Calculated properties

- Nb2Co2GaP [I-42d]: r2SCAN directional harmonic mean hole mass ⟨1/mh*⟩⁻¹ 0.374 m₀
- C₆Br₆ [P2₁/c, #14]: r²SCAN+D3(BJ) average volume per atom 21.7 Å³/atom
- MgRbCsH₄ [Cmcm, #63]: r2SCAN directional harmonic mean hole mass ⟨1/mh*⟩⁻¹ 1.278 m₀, Voigt–Reuss–Hill shear modulus 12.49 GPa, E_VRH 30.59 GPa, Hill-averaged Poisson ratio 0.224, speed of sound (longitudinal, polycrystalline) 3.339 km/s
- Ni7Zn3 [C2/m]: r2SCAN (remark: doubtful: it includes the strain energy of another functional's geometry) formation energy -0.13 eV per atom
- CoIr₅ [Amm2, #38], up-down-up-down spin configuration: PBEsol mean distance to the closest neighbouring atom 2.649 angstrom
- MoZr₂Ca [P4/mmm, #123]: PBEsol+SOC near-Fermi-level density of states (DOS, window half-width ≈ 0.2 eV) 0.961 states/eV per atom, average Fermi velocity 2.444 10⁵ m/s
- In₃Pd₂Hf₃ [P6̄2m, #189]: rev-vdW-DF2 (remark: doubtful: it includes the strain energy of another functional's geometry) formation energy -0.45 eV per atom
- InLi₂Ce [P4/mmm, #123]: PET-OMat-S (machine-learned potential) (remark: doubtful: it relaxed to a cell whose proportions differ from the given one's by over 8%) average volume per atom 22.3 Å³/atom
- AuV [P2₁/m, #11]: TM (remark: doubtful) near-Fermi-level density of states (DOS, window half-width ≈ 0.2 eV) 0.758 states/eV per atom, average Fermi velocity 3.260 10⁵ m/s
- C₁₄H₁₂F₁₂I₂N₂ [P1̄, #2], at p = 2 GPa: r²SCAN+D3(BJ) (remark: doubtful) effective mass of electrons 6.47 m₀
- PbPdTi [F4̄3m, #216]: GW (G₀W₀@LDA) computed minimum direct energy gap 1.265 eV
- UAsTe [P4/nmm, #129], +4.5% biaxial strain in (001), no Poisson relaxation: AM05+SOC computed bandgap 0.00 eV [expt.: unstrained UAsTe (UGeTe type, I4/mmm): band gap 0 eV (metallic, no gap)]
- Pd₆MnZn [P4/mmm, #123]: MACE-MPA-0 (machine-learned potential) average volume per atom 15.2 Å³/atom
- Na2Cu2CrTe4 [C2/m]: LDA magnetic moment 0.31 μB/atom
- Sn₂AuCu₉ [P4/mmm, #123]: PET-OMat-S (machine-learned potential) average volume per atom 14.1 Å³/atom
- KMoOsO6 [P-31c]: HSE06 computed bandgap 1.31 eV
- Al₄CoRh₂Ir [R3̄m, #166]: HSE06 computed bandgap 0.00 eV
- PbGa₃Co₄ [P4/mmm, #123]: PBEsol formation energy -0.06 eV per atom
- α-O, +2% strain along [010], no Poisson relaxation: rev-vdW-DF2 largest atomic spin magnetic moment 0.808 μB
- TiW₃Se₈ [P6̄m2, #187]: GFN1-xTB (tight binding) near-Fermi-level density of states (DOS, window half-width ≈ 0.4 eV) 0.323 states/eV per atom
- TaCo5 [P-62m]: r2SCAN average volume per atom 11.7 Å³/atom
- O3-CrLiO₂, collinear AFM, moments changing sign from one (112̄0) plane to the next: r2SCAN largest atomic spin magnetic moment 2.775 μB [expt.: CrLiO2 (R-3m): ordered moment 2.68 μB (for Cr, neutron diffraction)]
- InNi₃Y₂Ge₄ [P4̄m2, #115]: HSE06 (remark: doubtful) near-Fermi-level density of states (DOS, window half-width ≈ 0.2 eV) 0.250 states/eV per atom
- Zr₂LaNaO₆ [C2/c, #15]: r2SCAN average volume per atom 17.0 Å³/atom